DFT results

CaZn2P2 (space group P-3m1, #164) by PBE -> volume 19 Å³/atom; vs measured: volume = 19.31 Å³/atom (diffraction)
CaGeO3 perovskite (space group Pnma, #62) by r2SCAN+D3 -> lattice parameter a 5.267 Å, b-axis lattice constant 7.426 Å, lattice parameter c 5.245 Å; vs measured: a = 5.27 Å (single crystal, 295 K, single-crystal XRD, on the paper's own axes)
WTe2 (space group Pmn21) by rev-vdW-DF2 -> ΔHf -0.1 eV per atom; vs measured: formation enthalpy = -38 kJ/mol (single crystal, 298.15 K, fluorine combustion calorimetry)
Ca3Ga3TaSi2O14 (space group P321, #150) by PBEsol -> volume 12 Å³/atom; vs measured: volume = 12.35 Å³/atom (diffraction)
NdB6 (space group Pm-3m, #221) by MS2 -> elastic modulus C33 497 GPa, elastic modulus C44 68.7 GPa, elastic modulus C66 68.7 GPa; vs measured: C44 = 59 GPa (single crystal, 200 K, ultrasonic)
CsTi3Bi5 (space group P6/mmm) by revPBE+D3, Reuss's bound, as under hydrostatic pressure -> bulk elastic modulus 30 GPa
cubic BAs by rVV10 -> effective isotropic shear modulus μ 123 GPa, isotropic Young's modulus 278 GPa, polycrystalline Poisson's ratio ν 0.133, elastic modulus C11 259 GPa, elastic modulus C12 60.1 GPa, elastic modulus C13 60.1 GPa; vs measured: shear modulus = 128 GPa (zincblende, single crystal, averaged), Young's modulus = 388 GPa (cubic, single crystal), Poisson's ratio = 0.22 (cubic), C11 = 285 GPa (zinc blende, single crystal, surface acoustic waves and picosecond ultrasonics), C12 = 76 GPa (single crystal, 295 K, picosecond interferometry)
Gd(NO3)(OH)2 (space group P2_1, #4) by AM05 -> site-resolved spin magnetic moment of Gd 6.83 Bohr magnetons
ZnAl2O4 spinel by PBEsol -> volume 9 Å³/atom; vs measured: volume = 9.44 Å³/atom (diffraction)
wurtzite CdSe (space group P6_3mc, #186) by revTPSS -> ΔHf -0.6 eV per atom; vs measured: formation enthalpy = -146.2 kJ/mol (α, 298.15 K, vapour pressure)
LBO (LiB3O5) (space group Pna21) by HSEsol -> volume 9 Å³/atom; vs measured: volume = 9.06 Å³/atom (298 K, diffraction)
Ba6Al4(B6O13)(B6O14)(BO3)2 (space group P-1, #2) by vdW-DF3-opt2 -> lattice parameter a 7.028 Å, b-axis lattice constant 13.864 Å, lattice parameter c 14.732 Å, α 86.31 degrees, unit-cell angle β 89.10 degrees, γ 83.31 degrees
KTaO3 (space group Pm-3m) by PBEsol -> volume 13 Å³/atom; vs measured: volume = 12.69 Å³/atom (298 K, diffraction)
Bi2ZnB2O7 (space group Pba2, #32) by B3LYP -> calculated band gap 4.2 eV; vs measured: Bi2ZnB2O7 (phase not stated): band gap = 3.03 eV
K3CdB5O10 (space group P2_1/c, #14) by PBE (remark: it relaxed far from the starting structure) -> volume 15 Å³/atom; vs measured: volume = 13.75 Å³/atom (296 K, diffraction)
CsTmCdTe3 (space group Cmcm, #63) by PBEsol (remark: 4f levels left out) -> calculated band gap 1.4 eV; vs measured: band gap = 2.01 eV (orthorhombic)
L10 FePt (space group P4/mmm) by PBE -> site-resolved spin magnetic moment of Fe 2.97 Bohr magnetons, site-resolved spin magnetic moment of Pt 0.38 Bohr magnetons; vs measured: ordered moment = 2.8 μB (for Fe, by neutron diffraction, on a bulk sample)
chromite (FeCr2O4) by r2SCAN+U, Reuss's bound at 300 K -> bulk elastic modulus 187 GPa; vs measured: bulk modulus = 203.7 GPa (298 K, adiabatic)
BaFeF4 (space group Cmc2_1, #36) by B3LYP -> lattice parameter a 4.297 Å, b-axis lattice constant 15.175 Å, lattice parameter c 5.887 Å; vs measured: a = 4.24, b = 14.873, c = 5.834 Å (diffraction, on the paper's own axes)
CuAu-type NbIr by HSE06 -> ΔHf -0.7 eV per atom
Pb2O3 (space group P21/c), on the r2SCAN structure by QSGW -> calculated min. direct gap 2.87 eV
La2Ti2O7 (space group P2_1, #4) by r2SCANh (remark: of the electrons alone, at long wavelengths) -> optical index n 2.20, refractive index anisotropy (Δn) 0.0939
cubic Laves phase NdPt2 by B3LYP -> volume 20 Å³/atom; vs measured: volume = 18.98 Å³/atom (diffraction)
PbCu2O2 (space group C2/c) by BLYP -> volume 17 Å³/atom; vs measured: volume = 15.08 Å³/atom (diffraction)